Simulation summary

Compound & Space group & experimental value & Functional & Remark & Mean atomic volume [Å³/atom] \\
\hline
ZrTa2C3 & Immm & - & PET-OMat-S (machine-learned potential) & - & 11.7 \\
orthorhombic PdSr2O3 & #71 & volume = 15.10 Å³/atom (diffraction) & GGA-PBEsol & - & 14.8 \\
monoclinic ordered Ni2PtGe0.5Si2.5 & #6 & - & SevenNet-0 (machine-learned potential) & - & 13.1 \\
tetragonal NbTiSn2Ba4O12 & #139 & - & GGA-PBE & - & 14.4 \\
orthorhombic calcium iridate & #63 & volume = 11.30 Å³/atom (100 K, diffraction) & SevenNet-l3i5 (machine-learned potential) & - & 11.7 \\
tetragonal cobalt fluoride & #136 & volume = 11.68 Å³/atom (diffraction) & MACE-MPA-0 (machine-learned potential) & - & 12.4 \\
orthorhombic ordered HgSe0.25Te0.75 & #42 & - & r²SCAN+D3(BJ) & - & 33.4 \\
W2Mo2S5Se3 & Pm & - & PBE+D3(BJ) & - & 18.3 \\
CoCu2 & Fm-3m & - & MEAM (force field) & - & 14.0 \\
monoclinic ordered TiGe0.5Si0.5O4 & #5 & - & rigid-ion Morse (force field) & doubtful & 21.0 \\
GaAlO3 & Cm & - & SevenNet-l3i5 (machine-learned potential) & - & 10.3 \\
hexagonal Co6MgSi6 & #191 & - & r²SCAN & - & 11.6 \\
Zr2Br5Cl3 & P1 & - & PET-MAD-S 1.6+D3(BJ) (machine-learned potential) & - & 30.6 \\
orthorhombic ordered Ta0.5Nb0.5 & #67 & - & GGA-PBE & - & 18.2 \\
rhombohedral InSbSeTe2 & #160 & - & MACE-MPA-0+D3(BJ) (machine-learned potential) & - & 28.9 \\
monoclinic Pt2HfSe6 & #12 & - & MACE-MPA-0+D3(BJ) (machine-learned potential) & - & 22.4 \\